GaNiTbSi [No. 141]
functional: PBE
length of lattice vector a: 4.002 angstrom
c: 34.64 angstrom

HgMn6Li2O12 [No. 147]
functional: PBE+U
length of lattice vector a: 9.326 angstrom
c: 2.899 angstrom

TiSnBa2O6 [No. 225], at 5 GPa
functional: r2SCAN
length of lattice vector a: 8.057 angstrom
mass per unit volume: 6.822 g/cm³
mean NN distance: 2.153 angstrom
average Sn-site bond length (6 nearest neighbors): 2.061 angstrom

SnGe5Si2 [P3m1]
functional: PBE
length of lattice vector a: 4.083 angstrom
c: 13.47 angstrom
mass per unit volume: 4.595 g/cm³
mean NN distance: 2.470 angstrom

Bi2HfSrSb4 [No. 123], at 1 GPa
functional: PBEsol
length of lattice vector a: 5.148 angstrom
c: 8.073 angstrom
mass per unit volume: 9.090 g/cm³
mean NN distance: 3.211 angstrom
shortest Bi–neighbor distance in the first coordination shell: 3.148 angstrom
maximum distance from Bi to its first-shell neighbors: 4.037 angstrom

Na4Br3Cl [Pm-3m]
functional: r2SCAN
length of lattice vector a: 5.853 angstrom
mass per unit volume: 3.040 g/cm³
mean NN distance: 2.927 angstrom
shortest Cl–neighbor distance in the first coordination shell: 2.927 angstrom
maximum distance from Cl to its first-shell neighbors: 2.927 angstrom

LaTaO4 [I-4m2]
functional: PBEsol
length of lattice vector a: 4.020 angstrom
c: 11.89 angstrom
mass per unit volume: 6.632 g/cm³
mean NN distance: 2.034 angstrom
shortest O–neighbor distance in the first coordination shell: 1.971 angstrom
maximum distance from O to its first-shell neighbors: 2.023 angstrom

In5N2As3 [No. 5], -0.5% biaxial strain in the (001) plane
functional: PBEsol
length of lattice vector a: 12.31 angstrom
unit-cell parameter b: 5.617 angstrom
c: 8.792 angstrom
mass per unit volume: 6.224 g/cm³
mean NN distance: 2.313 angstrom
shortest As–neighbor distance in the first coordination shell: 2.603 angstrom

Bi2Mg2Ca [No. 164], -1.5% uniaxial strain along [0001]
functional: r2SCAN
length of lattice vector a: 4.760 angstrom
c: 7.590 angstrom
mass per unit volume: 5.648 g/cm³
mean NN distance: 2.995 angstrom
shortest Ca–neighbor distance in the first coordination shell: 3.303 angstrom
maximum distance from Ca to its first-shell neighbors: 3.303 angstrom
measured: unstrained Bi2Mg2Ca (Al2CaSi2 type, P-3m1): density 5.8 g/cm³ (direct density measurement); unstrained Bi2Mg2Ca (trigonal CaAl2Si2-type, P-3m1): a = 4.724 Å (300 K, powder XRD)

PtFeSr [No. 74]
functional: PBEsol
length of lattice vector a: 5.143 angstrom
unit-cell parameter b: 5.675 angstrom
c: 7.635 angstrom
mass per unit volume: 10.09 g/cm³
mean NN distance: 2.788 angstrom
shortest Sr–neighbor distance in the first coordination shell: 3.088 angstrom

Pb2ZrTiO6 [Amm2]
functional: PBE
length of lattice vector a: 4.014 angstrom
unit-cell parameter b: 8.007 angstrom
mass per unit volume: 7.471 g/cm³
mean NN distance: 2.034 angstrom
shortest Pb–neighbor distance in the first coordination shell: 2.444 angstrom
maximum distance from Pb to its first-shell neighbors: 3.029 angstrom

NbSbBr [No. 187], +0.5% biaxial strain in the (0001) plane
functional: rev-vdW-DF2
length of lattice vector a: 3.318 angstrom
c: 14.91 angstrom
mass per unit volume: 6.885 g/cm³
mean NN distance: 2.791 angstrom
shortest Br–neighbor distance in the first coordination shell: 2.683 angstrom
maximum distance from Br to its first-shell neighbors: 2.683 angstrom